YMnAsO (I4mm, #107) by r²SCAN+rVV10 => net magnetic moment 0.0 μB/atom
chromium(II) oxide (P42/mmc, #131) by r2SCAN => strain at the best match to Fe(001) that keeps its symmetry 2.6 %, smallest cell that fits Fe(001) within 2% 131 Å², strain at the best simple match to Fe(001) that keeps its symmetry 2.6 %, strain at the best simple match to Fe(001) 2.6 %
Cs2RbMoO3F3 (R3m) by r2SCAN => density 4.58 g/cm³, energy above competing phases -25 meV/atom, cohesive energy 4.58 eV/atom
Bi2Mn2O3Se2 (I4/mmm, #139) by r2SCAN => largest atomic moment 3.80 μB, magnetisation 0.00 T, size of the spin polarisation at Fermi level 0.0 %, lead of parallel spins over the best other order -226 meV per magnetic atom
Co2TiSi (Fm-3m, #225) by r2SCAN => largest atomic moment 1.17 μB, magnetisation 0.50 T, size of the spin polarisation at Fermi level 100 %, lead of parallel spins over the best other order 144 meV per magnetic atom; vs experimental value: saturation moment per atom 0.49 μB (L2_1 Heusler, 5 K, SQUID magnetometry)
Cr3MoO6 (R-3, #148) by r²SCAN+U => net magnetic moment 0.0 μB/atom
tetragonal SrHfO3 (I4/mcm), (110) surface by r2SCAN => ionisation energy by the slab's functional 5.33 eV, electron affinity by the slab's functional 0.63 eV
K2NiF4-type Ba2ZrO4 by HSE06 => computed least direct gap 4.79 eV
NaMn2GaO4 (I-42m, #121), double counting: following, kelvin: 600 by PBEsol+DMFT at 600 K, paramagnetic => paramagnet's gap by DMFT 2.8 eV, paramagnet's largest lasting local moment along one axis by DMFT 4.8 μB, largest instantaneous local moment along one axis by DMFT 4.83 μB
Ba3Fe2O5Br2 (I4/mmm) by r2SCAN => density 5.69 g/cm³, energy above competing phases 44 meV/atom, cohesive energy 5.08 eV/atom
CrNi3Cu2Al4 (P4/mmm, #123) by r2SCAN => volume 12 Å³/atom
HfIrSi (P-62m) by r2SCAN => density 14.12 g/cm³, cohesive energy 7.18 eV/atom, states at Fermi level 0.416 per eV per atom
Mn2Ni3Ge (P4/nmm, #129) by r2SCAN => volume 12 Å³/atom
manganese(II) oxide (I-4m2, #119) by r2SCAN => formation energy -1.9 eV/atom; vs experimental value: MnO (Fm-3m): formation enthalpy -385.2 kJ/mol (powder, tabulated thermochemical value)
Cu2Ni5O8 (Immm, #71) by r2SCAN => smallest cell that fits Fe(001) within 2% 115 Å², strain at the best simple match to Fe(001) 3.3 %
K6MoPO6F5 (P3m1) by HSE06 => computed least direct gap 4.70 eV
wurtzite lithium fluoride by HSE06 => computed least direct gap 10.02 eV; vs experimental value: LiF (Fm-3m): band gap 13.6 eV (direct)
Mn6NiZnSn (P3m1, #156) by r2SCAN => formation energy -0.1 eV/atom
perovskite KCoF3 (Pm-3m) by r2SCAN => formation energy -2.6 eV/atom
SrCo3O4 (I-42m, #121) by r2SCAN => computed least direct gap 0.98 eV
rhombohedral lanthanum ferrite by r2SCAN => volume 12 Å³/atom; vs experimental value: LaFeO3 (Pnma): volume 12.10 Å³/atom (50 K, diffraction)
Mn2Co4BeSi (P4/mmm, #123) by r2SCAN => computed band gap 0.0 eV
Nd2CrO4 (I4/mmm, #139) by r2SCAN (remark: 4f levels left out) => computed band gap 1.8 eV
MnNi5Sb2 (P4/nmm, #129) by PBE => formation energy -0.1 eV/atom
Co2MnAl (Fm-3m) by PBE => density 7.18 g/cm³, energy above competing phases -44 meV/atom, cohesive energy 4.69 eV/atom, states at Fermi level 0.41 per eV per atom
ScNi2 (Fd-3m, #227) by r2SCAN => density 6.71 g/cm³, energy above competing phases -65 meV/atom, cohesive energy 4.93 eV/atom, states at Fermi level 0.63 per eV per atom
LaMnSbO (P4/nmm, #129) by r²SCAN+rVV10 => density 6.47 g/cm³, energy above competing phases -103 meV/atom, cohesive energy 5.38 eV/atom
Ra4Sb2O (I4mm, #107) by HSE06 => computed least direct gap 1.21 eV
RbFe2F7 (I4/mmm, #139) by r²SCAN+U => net magnetic moment 0.0 μB/atom
Y4Zn2As2O5 (R-3m, #166) by HSE06 => computed band gap 1.5 eV
B2 cobalt monosilicide by r2SCAN => density 6.85 g/cm³, energy above competing phases 154 meV/atom, cohesive energy 5.02 eV/atom, states at Fermi level 0.29 per eV per atom; vs experimental value: CoSi (B20, P213): density 6.5 g/cm³
La2Mn2O3Se2 (I4/mmm, #139), transition: Néel by r²SCAN fit to orders => Curie-Weiss temperature by the fit to orders -892 K, magnon bandwidth by the fit to orders 52 meV, magnon speed by the fit to orders 14.8 km/s